Calculated properties

With vdW-DF2, we obtain for PtAg (space group Pm-3m) a volume per atom of 18.6 Å³/atom.
With LDA, we obtain for ordered Mg0.5Hg0.25Zn0.25Se0.25Te0.75 (space group Pmm2) a volume per atom of 29.4 Å³/atom.
Calculations on C15 NbCo2 (space group Fd-3m) (-1.5% uniaxial strain along [001]) with PBEsol yield a volume per atom of 12.1 Å³/atom. Experimentally, unstrained NbCo2 (Fd-3m) has a volume of 12.95 Å³/atom (diffraction).
With LDA, we obtain for LaMoN3 (space group Ama2) a volume per atom of 15.5 Å³/atom.
Calculations on C10H6N2O4 (space group P-1) with r²SCAN+D4 yield a volume per atom of 10.0 Å³/atom. Measurements on it find a volume of 10.78 Å³/atom (diffraction).
With PBEsol, we obtain for Pt3Al (space group Pm-3m) (-1.6% biaxial strain in the (110) plane) a volume per atom of 14.3 Å³/atom.
With r2SCAN, we obtain for ordered Sr0.5Ca0.5RuO3 (space group P4/mmm) a volume per atom of 12.0 Å³/atom.
With PET-MAD-S 1.6 (machine-learned potential), we obtain for V4ZnC2As (space group P-6m2) (-1.5% [11-20] uniaxial strain) a volume per atom of 11.7 Å³/atom.
Calculations on h-boron nitride (under biaxial strain of -4.5% in the (0001) plane) with r²SCAN+rVV10 yield a volume per atom of 8.0 Å³/atom. Experimentally, unstrained BN (P63/mmc) has a volume of 9.04 Å³/atom (diffraction).
Calculations on Ni3In (space group P63/mmc) (spins alternating (0001) planes) with PBEsol yield a volume per atom of 12.5 Å³/atom.
With HSE06, we obtain for MgMnRh2 (space group R-3m) a volume per atom of 14.5 Å³/atom.
With HSE12s, we obtain for MoOs3 (space group Pmmn) a volume per atom of 14.0 Å³/atom.
Calculations on Li2CaAg2P2 (space group R-3m) with r2SCAN yield a volume per atom of 17.5 Å³/atom.
With r²SCAN+rVV10, we obtain for Ag2WBr6 (space group R-3) (under biaxial strain of +1.5% in the (0001) plane) a volume per atom of 27.2 Å³/atom.
With HSE06, we obtain for Ti2Au3 (space group Cmcm) a volume per atom of 16.8 Å³/atom.
With PBEsol, we obtain for LiBSe2 (space group I-42d) a volume per atom of 17.4 Å³/atom.
With optB88-vdW, we obtain for TiIr2 (space group Cmmm) a volume per atom of 14.8 Å³/atom.
With r2SCAN, we obtain for BePb3S4 (space group I-42m) a volume per atom of 28.8 Å³/atom.
Calculations on Cu2MnSnS4 (space group Aem2) with PBEsol yield a volume per atom of 19.7 Å³/atom.
Calculations on C4H8N2O3 (space group P21) with HSE06+D3 yield a volume per atom of 7.9 Å³/atom. In the lab, it shows a volume of 8.03 Å³/atom (90 K, diffraction).
With PET-OMat-S (machine-learned potential), we obtain for RhCo7 (space group P-6m2) (under biaxial strain of -2.4% in the (11-20) plane) a volume per atom of 10.7 Å³/atom.
With PBEsol, we obtain for VNi6Si (space group P4/mmm) (+1.6% [100] uniaxial strain) a volume per atom of 10.6 Å³/atom.
Calculations on SrGa6 (space group Pm-3m) with PBEsol yield a volume per atom of 29.2 Å³/atom.
Calculations on ordered Cd0.75Hg0.25Te (space group Pmm2) with Stillinger-Weber (force field) yield a volume per atom of 33.9 Å³/atom.
Calculations on Zr5Al2Ge3 (space group R-3m) with PBEsol yield a volume per atom of 20.8 Å³/atom.
With PET-OMat-S (machine-learned potential), we obtain for SrNiGe2 (space group Cmcm) (+2.4% biaxial strain in the (010) plane) a volume per atom of 20.7 Å³/atom.
With r2SCAN, we obtain for HfPt (space group Pmma) a volume per atom of 18.1 Å³/atom. Experiment gives HfPt (Pm-3m) a volume of 16.85 Å³/atom (diffraction).
Calculations on SnSi7 (space group I-42m) with LDA yield a volume per atom of 21.2 Å³/atom.
With r2SCAN, we obtain for CsLaSTe (space group R3m) (under biaxial strain of -2.4% in the (0001) plane) a volume per atom of 36.7 Å³/atom.
Calculations on C20H18 (space group C2) (at 3 GPa) with r²SCAN+D3(BJ) yield a volume per atom of 7.4 Å³/atom. In experiments on C20H18 (C2) at ambient pressure, the volume is 9.16 Å³/atom (130 K, diffraction).
With MACE-MPA-0 (machine-learned potential), we obtain for Ru3ZnSi2 (space group P4/mmm) (at 9 GPa) a volume per atom of 12.5 Å³/atom.
With PET-OMAD-S (machine-learned potential), we obtain for ordered Al2.5Ga1.5N3Sb (space group Cm) a volume per atom of 14.2 Å³/atom.